| formula | space group | functional | atomic volume [Å³ per atom] | experiment |
|---|---|---|---|---|
| triclinic Ca16Hf15TeO48 | P1 | DFT-r2SCAN | 13 | - |
| orthorhombic Cu2MgSiTe4 | Pmn2_1 | r2SCAN+rVV10 | 26 | - |
| hexagonal ScIr3Sn2 | P6/mmm | DFT-r2SCAN | 20 | - |
| BeInAlSiP4 | I-4 | DFT-r2SCAN | 20 | - |
| orthorhombic Ca8PbCu7F32 | Cmmm | r2SCAN+U | 13 | - |
| SiC | Cmc21 | DFT-r2SCAN | 11 | SiC (R3m): volume = 10.35 Å³/atom (diffraction) |
| orthorhombic Y2PdSe | Cmcm | DFT-r2SCAN | 23 | - |
| orthorhombic Zn3FeO4 | Pmn2_1 | r2SCAN+U | 12 | - |
| monoclinic YCI | C2/m | rev-vdW-DF2 | 24 | volume = 24.03 Å³/atom (diffraction) |
| trigonal CsAlWSi2N5 | P3m1 | r2SCAN+rVV10 | 21 | - |
| rhombohedral Pb2Sc6N3S2 | R-3m | DFT-r2SCAN | 17 | - |
| 1T-niobium ditelluride | - | rev-vdW-DF2 | 26 | NbTe2 (C2/m): volume = 26.20 Å³/atom (diffraction) |
| orthorhombic MgZn2O3 | Cmc2_1 | r2SCAN+rVV10 | 12 | - |
| trigonal barium zincate | P3_121 | DFT-r2SCAN | 17 | volume = 17.00 Å³/atom (diffraction) |
| triclinic Lu15TaW7TcO48 | P1 | DFT-r2SCAN | 12 | - |
| Pt8Ag14F | P2/m | DFT-r2SCAN | 16 | - |
| monoclinic Rh3AgSn2 | C2/m | DFT-r2SCAN | 16 | - |
| rhombohedral Pb2ThO4 | R-3m | r2SCAN+U | 19 | - |
| tetragonal AgCuAl2S4 | I-4 | r2SCAN+rVV10 | 20 | - |
| monoclinic Ir2Ga | C2/m | DFT-r2SCAN | 14 | - |
| trigonal Y3Be2B4 | P-3m1 | r2SCAN+rVV10 | 13 | - |
| orthorhombic CaNi4Ga | Cmmm | DFT-r2SCAN | 14 | - |
| trigonal IrPdSn2 | P-3m1 | r2SCAN+rVV10 | 20 | - |
| triclinic Li6InN3 | P-1 | DFT-r2SCAN | 10 | - |